We ran SG4 on CsRbLi2S2 (space group P4mm) and found that its static dielectric constant is 8.8.

When K4H4TeS3 (space group P1) is calculated with DFT (r2SCAN), the static dielectric constant is 7.1.

We ran DFT (PBEsol) on Li3NbO4 (space group I-42m) and found that its static dielectric constant is 6.6. In experiments on Li3NbO4 (I-43m), the static permittivity is 15.8 (ceramic, at microwave frequency, sintered at 930 C for 2 h).

We ran DFT (PBEsol) on Fr2NbSeCl5 (space group I4mm) (+3% uniaxial strain along [001], other dimensions held) and found that its static dielectric constant is 7.6.

We ran DFT (PBEsol) on α-V2O5 (space group Pmmn) (remark: doubtful: two programs disagree under PBEsol) and found that its static dielectric constant is 17.3. As measured, it has a static permittivity of 14.

We ran DFT (PBEsol) on Cs2SrZn2Se3S (space group Cm) and found that its static dielectric constant is 10.4.

When wakefieldite (YVO4) is calculated with r2SCAN+D3(BJ), the static dielectric constant is 11.0. Measurements on it find a static permittivity of 9.9 (polycrystal, microwave dielectric measurement).

We ran DFT (LDA) on rock-salt BaO and found that its static dielectric constant is 62.5. Experiment gives it a static permittivity of 34 (298 K).

We ran DFT (r2SCAN) on NaLiBaSnO4 (space group I-4) and found that its static dielectric constant is 9.9.

We ran r2SCAN+D3(BJ)-ATM on Ba2LaNbO6 (space group C2/m) and found that its static dielectric constant is 45.1. As measured, it has a static permittivity of 45 (Hakki-Coleman resonator).

We ran DFT (r2SCAN) on LiCdAlTe3 (space group Cm) and found that its static dielectric constant is 8.9.

When tetragonal scheelite BiVO4 (space group I41/a) (uniaxial ε_[001] = +2%, ε_⊥ = 0) is calculated with r2SCAN+D3(BJ), the static dielectric constant is 103.2. When unstrained BiVO4 (C2/c) is measured, the static permittivity is 68 (polycrystal, microwave measurement at 5 GHz).